RPBE predicts that the (10-1) face of monoclinic S3V2 [P2_1/m] has a RPBE adsorption energy of O of 0.30 eV, a RPBE adsorption energy of CO of -0.48 eV and a ΔE_O* − ΔE_CO* from RPBE of 0.78 eV.
DFT-r2SCAN gives L12 Ni3Ti [Pm-3m] a net magnetic moment μ of 0.00 μB per atom.
r2SCAN+rVV10 predicts that ScIn3Se6 [R3] has an E_form of -0.95 eV/atom.
r2SCAN+D4 predicts that Sb8Te [R3] has an atomic volume of 31.6 A^3/atom.
DFT-HSE06 gives RbNa2Al3Ti6N12 [P-3m1] a theoretical bandgap of 2.12 eV.
DFT-r2SCAN predicts that monoclinic FeMn2N3 [C2/c] has an E_form of -0.42 eV/atom.
DFT-HSE06 gives orthorhombic GeIrO4 [Cmmm] (remark: the magnetic order is undecided) a highest magnetic moment on any atom of 0.48 μ_B and a saturation magnetic polarisation Js of 0.00 T.
DFT-r2SCAN gives Li21Pd16H21 [I4/mmm] a K0 of 61 GPa.
DFT-r2SCAN predicts that tetragonal Ni8TeZn6 [P4/mmm] has a density of 8.79 g cm⁻³, an energy relative to competing phases of 74 meV per atom, a cohesion energy of 3.39 eV/atom and an electronic density of states at the Fermi level N(EF) of 0.41 per eV per atom.
DFT-r2SCAN gives tetragonal BGa8Ir4 [I4_1/acd] an atomic volume of 14.8 A^3/atom. Experimentally, it has a volume of 14.76 Å³/atom (diffraction).
r2SCAN+rVV10 predicts that ThSe2 [P-3m1] has a density of 6.49 g cm⁻³ and a cohesion energy of 5.81 eV/atom. Measurements on ThSe2 (orthorhombic, Pnma) find a density of 8.5 g/cm³ (298 K).
DFT-r2SCAN predicts that trigonal BaSi2ThZn2 [P-3m1] has a K0 of 72 GPa.
DFT-r2SCAN predicts that the (150) face of orthorhombic B2NiTa [Cmcm] has a work function of 4.58 eV.
r2SCAN+rVV10 predicts that tetragonal InLaSb [P4/nmm] has a modulus of elasticity in shear of 21 GPa and a Young's modulus (Y) of 56 GPa.
DFT-r2SCAN gives the (001) face of monoclinic GdHf2N2O4Rb3 [C2/m] a work function of 1.61 eV.
an optimally tuned hybrid with spin-orbit coupling gives tetragonal AgKLiSbSe4 [I-4] a theoretical bandgap of 2.10 eV.
DFT-r2SCAN predicts that Ba3Ti2O7 [I4/mmm] has a density of 6.01 g cm⁻³, an energy relative to competing phases of 8 meV per atom and a cohesion energy of 6.26 eV/atom.
r2SCAN+rVV10 gives monoclinic N4SiSnZn2 [Pc] a modulus of elasticity in shear of 92 GPa and a Young's modulus (Y) of 236 GPa.
r2SCAN+rVV10 predicts that the (211) face of tetragonal AgInMg2S4 [I-42m] has a surface energy γ of 0.81 J/m².
DFT-r2SCAN gives cubic CoHfSn [F-43m] an E_form of -0.35 eV/atom.
DFT-r2SCAN gives triclinic FeHf3Mo17NiS39 [P1] an E_form of -0.96 eV/atom.
DFT-r2SCAN gives PtSn4 [Ccce] an atomic volume of 23.9 A^3/atom. Measurements on it find a volume of 23.39 Å³/atom (diffraction).
r2SCAN+U gives triclinic MoO7V2 [P-1] an E_form of -2.20 eV/atom.
DFT-r2SCAN gives Ti2Ni7 [P-31m] an atomic volume of 11.3 A^3/atom.
DFT-r2SCAN predicts that tetragonal CsO2Ta2 [I4/mmm] has a density of 9.37 g cm⁻³, an energy relative to competing phases of 946 meV per atom, a cohesion energy of 5.44 eV/atom and an electronic density of states at the Fermi level N(EF) of 0.17 per eV per atom.
DFT-r2SCAN gives orthorhombic Ca4HfN4 [Cmcm] a net magnetic moment μ of 0.00 μB per atom.
DFT-r2SCAN predicts that the (041) face of orthorhombic B7Sc2W5 [Cmcm] has a surface energy γ of 3.27 J/m².
r2SCAN+rVV10 gives monoclinic HgF2·H2O [P2_1/m] a density of 6.83 g cm⁻³, an energy relative to competing phases of 28 meV per atom and a cohesion energy of 3.02 eV/atom.
DFT-HSE06 predicts that SrAl4SnO2(BO3)4 [P-1] has a theoretical minimum vertical gap between the valence and conduction bands of 5.47 eV.
DFT-r2SCAN predicts that orthorhombic LaMnO6Ti2 [Pmc2_1] has a highest magnetic moment on any atom of 3.99 μ_B, a saturation magnetic polarisation Js of 0.00 T and a min(E_non-FM) − EFM of -9 meV per magnetic atom.
DFT-r2SCAN gives orthorhombic CrHgO4 [Pmn2_1] an atomic volume of 14.7 A^3/atom.
DFT-r2SCAN gives orthorhombic N4Zn2 [Pna2_1] a theoretical bandgap of 3.02 eV.